Computed values

When magnesium metagermanate (P4mm, no. 99) is calculated with MACE-MPA-0+D3(BJ) (machine-learned potential) (remark: without LO-TO splitting), the highest phonon wavenumber at q = 0 (without LO–TO splitting) is 729 1/cm. In experiments on MgGeO3 (R-3), the highest zone-centre phonon is 722 cm⁻¹ (powder, Raman and infrared spectroscopy).
We ran MACE-MPA-0 (machine-learned potential) on Pb2SSe2TeZn2 (Amm2, no. 38) (remark: without LO-TO splitting) and found that its highest phonon wavenumber at q = 0 (without LO–TO splitting) is 216 1/cm.
When Cs2O6RuSc (Fm-3m, no. 225) is calculated with PBEsol (remark: without LO-TO splitting), the highest phonon wavenumber at q = 0 (without LO–TO splitting) is 703 1/cm.
When C28H12F4N4O2S2 (P-1, no. 2) (pressure: 4 GPa) is calculated with rVV10 (remark: without LO-TO splitting), the highest phonon wavenumber at q = 0 (without LO–TO splitting) is 3155 1/cm.
We ran MACE-MPA-0 (machine-learned potential) on BiO6Sc3 (R-3, no. 148) (remark: without LO-TO splitting) and found that its highest phonon wavenumber at q = 0 (without LO–TO splitting) is 586 1/cm.
When Br3Cl2GeIRb2 (Cm, no. 8) is calculated with PET-OMat-S (machine-learned potential) (remark: without LO-TO splitting), the highest phonon wavenumber at q = 0 (without LO–TO splitting) is 268 1/cm.
When ordered PbS0.6Se0.4 (Immm, no. 71) is calculated with PBEsol (remark: without LO-TO splitting), the highest phonon wavenumber at q = 0 (without LO–TO splitting) is 213 1/cm.
When Al5Bi4InP2 (Cm, no. 8) is calculated with PET-MAD-S 1.6 (machine-learned potential) (remark: without LO-TO splitting), the highest phonon wavenumber at q = 0 (without LO–TO splitting) is 385 1/cm.